Computed values

| compound | symmetry | system | expt. | functional | remark | result |
|---|---|---|---|---|---|---|
| CrCoF6 | R-3 | - | - | DFT-r2SCAN | - | largest spin moment on one atom 3.059 μB |
| Ge2Si3C2 | R3m | at 4.5 GPa | - | DFT-r2SCAN | - | lattice constant a 3.393 Å; lattice constant c 60.88 Å; density 4.161 g/cm³; mean distance to the nearest neighbour 2.029 Å; shortest distance from Ge to its first shell of neighbours 1.963 Å; longest distance from Ge to its first shell of neighbours 2.344 Å |
| HfPd6Ag | Amm2 | - | - | BEEF-vdW | - | density of states within about 0.4 eV of the Fermi level 0.765 states/eV per atom |
| V4IrNi3 | R-3m | at 1.5 GPa | - | DFT-PBEsol | - | change in volume -0.637 % |
| Pt2Cu3Al5 | P4/mmm | - | - | DFT-r2SCAN | - | density 8.742 g/cm³; mean distance to the nearest neighbour 2.596 Å; lattice constant a 3.092 Å; lattice constant c 14.22 Å; mean distance from the Cu site to its first shell of neighbours 2.727 Å |
| MnS | P42/mnm | at 5 GPa | - | DFT-PBEsol | doubtful | electron effective mass 1.25 m_e |
| cubic perovskite CsPbCl3 | - | -3% biaxial strain in the (001) plane | unstrained CsPbCl3 (Pm-3m): volume = 35.22 Å³/atom (diffraction) | MACE-MPA-0 (machine-learned potential) | - | volume 36.3 Å³/atom |
| Zr3TaC2 | P-3m1 | - | - | DFT-r2SCAN | - | formation energy -0.70 eV/atom |
| BaCuPS4 | I-4 | - | - | SevenNet-l3i5 (machine-learned potential) | - | bulk modulus 32 GPa |
| rhodochrosite (MnCO3) | - | -2% uniaxial strain along [0001] | unstrained MnCO3 (R-3c): volume = 10.32 Å³/atom (diffraction) | MACE-MPA-0 (machine-learned potential) | - | volume 10.9 Å³/atom |
| γ-Ti3O5 | C2/c | -3.6% uniaxial strain along [100] | - | PBEsol+DMFT | - | largest lasting moment of a d shell in the paramagnet 0.598 μB; largest instantaneous moment of a d shell 1.396 μB; mass enhancement of the quasiparticles 1.744 |
| InAlO3 | R3c | -1.5% biaxial strain in the (0001) plane | - | DFT-r2SCAN | without LO-TO splitting | highest zone-center phonon 720 cm-1 |